Computed values

| crystal | symmetry | method | remark | result | expt. |
|---|---|---|---|---|---|
| Pd3InSb2 | Cmcm | r2SCAN | - | indium electric field gradient (Vzz) -6.02 ×10²¹ V/m²; EFG asymmetry (In) 0.21; magnitude of the In quadrupole coupling constant 112 MHz; highest ν_NQR(In) 18.7 MHz; antimony electric field gradient (Vzz) 2.24 ×10²¹ V/m²; EFG asymmetry (Sb) 0.73 | - |
| AgPd3S4 | P42/m | r2SCAN | - | imaginary part of the interband dielectric function at 3 eV 14; imaginary part of the interband dielectric function at 5 eV 7.5 | - |
| MnCoP2 | Pmn21 | r2SCAN | - | manganese electric field gradient (Vzz) -3.79 ×10²¹ V/m²; EFG asymmetry (Mn) 0.30; magnitude of the Mn quadrupole coupling constant 30.3 MHz; highest ν_NQR(Mn) 8.92 MHz; cobalt electric field gradient (Vzz) -0.71 ×10²¹ V/m²; EFG asymmetry (Co) 0.26 | - |
| LaZr2Cu | P4mm | r2SCAN | - | 400–700 nm absorption cross section per volume of a sphere in water in the small-particle limit 16 μm²/μm³; 700–1350 nm absorption cross section per volume of a sphere in water in the small-particle limit 3.6 μm²/μm³ | - |
| Ca5PtGa2 | I4/mcm | r2SCAN | - | calculated energy gap including spin-orbit interaction 0.00 eV | - |
| PdIn2 | Fm-3m | r2SCAN | - | shortest Pd–In bond length 2.77 Å | - |
| Ca3Au2In4 | C2/m | r2SCAN | - | imaginary part of the interband dielectric function at 0.5 eV 46; imaginary part of the interband dielectric function at 0.75 eV 27; imaginary part of the interband dielectric function at 1 eV 23; imaginary part of the interband dielectric function at 1.25 eV 28; imaginary part of the interband dielectric function at 1.5 eV 27; imaginary part of the interband dielectric function at 2 eV 23 | - |
| Li2PuBr6 | P-31c | r2SCAN+rVV10 | - | magnetic moment at the Pu site 4.02 Bohr magnetons; magnetic moment at the Br site -0.04 Bohr magnetons | - |
| Y2CoIr | Fm-3m | r2SCAN | - | number of electrons in occupied 4d states per Y atom 2.2; occupied Y 4d band centre relative to EF -2.30 eV; number of electrons in occupied 3d states per Co atom 7.8; occupied Co 3d band centre relative to EF -1.77 eV; number of electrons in occupied 5d states per Ir atom 8.1; occupied Ir 5d band centre relative to EF -2.57 eV | - |
| Zr5Co2In4 | Pbam | r2SCAN | - | shortest Zr–Co bond length 2.63 Å; shortest Co–In bond length 2.78 Å; shortest Zr–In bond length 3.03 Å | - |
| BaScSb | I4/mmm | r2SCAN+rVV10 | - | number of electrons in occupied 5p states per Sb atom 4.5; occupied Sb 5p band centre relative to EF -2.81 eV | - |
| NbPt6Ag | P4/mmm | r2SCAN | - | imaginary part of the interband dielectric function at 0.5 eV 30; imaginary part of the interband dielectric function at 0.75 eV 40; imaginary part of the interband dielectric function at 1 eV 54; imaginary part of the interband dielectric function at 1.25 eV 46; imaginary part of the interband dielectric function at 1.5 eV 39; imaginary part of the interband dielectric function at 2 eV 49 | - |
| Ba2LaMg9 | R-3m | r2SCAN | - | bare intraband plasma frequency ħω_p 3.13 eV; smallest eigenvalue of the unscreened plasma frequency tensor 2.97 eV; first (lowest) plasmon energy 9.46 eV; plasmonic figure of merit −ε′/ε″ at 633 nm 0.70; solar energy absorption of an opaque layer 33 %; luminous transmittance T_lum for a 10 nm thin film 34 % | - |
| CrMnFeGe | F-43m | r2SCAN | - | elastic constant C11 169 GPa; elastic constant C12 120 GPa; elastic constant C44 120 GPa | - |
| Tl2NiCo3F12 | C2/m | r2SCAN+U shifted to the HSE06 gap | - | b-axis refractive index at 589 nm 1.74; refractive index at 589 nm for light polarized at 17° to a 1.75; refractive index at 589 nm at 52° to the c axis 1.90 | - |
| C5H4O2S3 | P21/c | r2SCAN+rVV10 | - | volume 12.2 Å³/atom | volume 12.86 Å³/atom (223 K, diffraction) |
| double perovskite Ba2DyReO6 | - | r2SCAN | 4f levels left out | electronic density of states N(EF) with SO coupling 0.29 per eV per atom | - |
| Ni3Te4Se2 | C2/m | r2SCAN | - | ρλ product along the least favorable axis 23.7 ×10⁻¹⁶ Ω m² | - |
| La2ONCl | C2/m | r2SCAN shifted to the HSE06 gap | - | direct optical absorption onset E_onset at 1 μm⁻¹ 3.46 eV; calculated absorption edge offset above Eg 0.25 eV; direct optical absorption onset E_onset at 10 μm⁻¹ 4.15 eV; direct absorption coefficient at 589 nm 0.00 per μm; theoretical maximum power conversion efficiency of a 0.5 μm thick solar cell from direct absorption 1.1 % | - |
| pyrochlore Pr2Sn2O7 | - | r2SCAN | - | bulk modulus divided by modulus of rigidity 1.93; longitudinal sound velocity vL 6.61 km s⁻¹; speed of sound (transverse waves) 3.65 km s⁻¹; vm 4.07 km s⁻¹; Debye characteristic temperature 505 K; κ_min 1.3 W/m·K | - |
| YZr2Al6 | P6/mmm | r2SCAN | - | G-modulus 76.4 GPa; E-modulus 183 GPa; Poisson ratio (ν) 0.20; calculated density 4.25 g/cm3; bulk modulus B 100 GPa; universal anisotropic index 0.26 | - |
| LaMgPd4 | F-43m | r2SCAN | - | G-modulus 34.8 GPa; E-modulus 95.0 GPa; Poisson ratio (ν) 0.37; calculated density 8.75 g/cm3; bulk modulus B 118 GPa; universal anisotropic index 0.10 | - |
| SnNb2Te4 | P21/c | r2SCAN+rVV10 | - | shortest Nb–Te bond length 2.82 Å; shortest Sn–Nb bond length 2.90 Å | - |
| Cs2PuB2O7 | C2/c | r2SCAN shifted to the HSE06 gap | - | refractive index at 589 nm for light polarized at 17° to a 1.78; refractive index at 589 nm at 11° to the c axis 1.82; b-axis refractive index at 589 nm 1.86 | - |
| Rb2KAlF6 | Fm-3m | HSE06 | - | calculated direct gap Eg^dir 8.91 eV; calculated energy gap including spin-orbit interaction 8.90 eV | - |
| CePuH4 | P4/mmm | r2SCAN | - | avg. Bader charge (Ce) 1.58 e; avg. Bader charge (Pu) 1.38 e; avg. Bader charge (H) -0.74 e | - |
| MnCuZn2 | Fm-3m | r2SCAN | - | elastic constant C11 123 GPa; elastic constant C12 109 GPa; elastic constant C44 94.9 GPa | - |
| Ta2V3Ru | R-3m | r2SCAN | - | absorptive part ε2 of the interband dielectric function averaged from 800 to 2500 nm 37 | - |
| Cs2PaNp3O12 | P-1 | r2SCAN+U | - | ⟨V_Bader⟩(Cs) 41.8 Å³; ⟨V_Bader⟩(Pa) 16.0 Å³; ⟨V_Bader⟩(Np) 14.6 Å³; ⟨V_Bader⟩(O) 17.1 Å³ | - |
| Ni4As | I4/m | r2SCAN | - | 400–700 nm absorption cross section per volume of a sphere in water in the small-particle limit 20 μm²/μm³; 700–1350 nm absorption cross section per volume of a sphere in water in the small-particle limit 5.1 μm²/μm³ | - |
| YAg7Al5 | Imm2 | r2SCAN | - | width of the hyperbolic region 0.00 eV; absorptive part ε2 of the interband dielectric function averaged from 800 to 2500 nm 51 | - |
| HfTiP | P-62m | r2SCAN | - | electronic density of states N(EF) with SO coupling 0.73 per eV per atom; cohesive energy per atom with spin-orbit coupling (SOC) 5.86 eV/atom | - |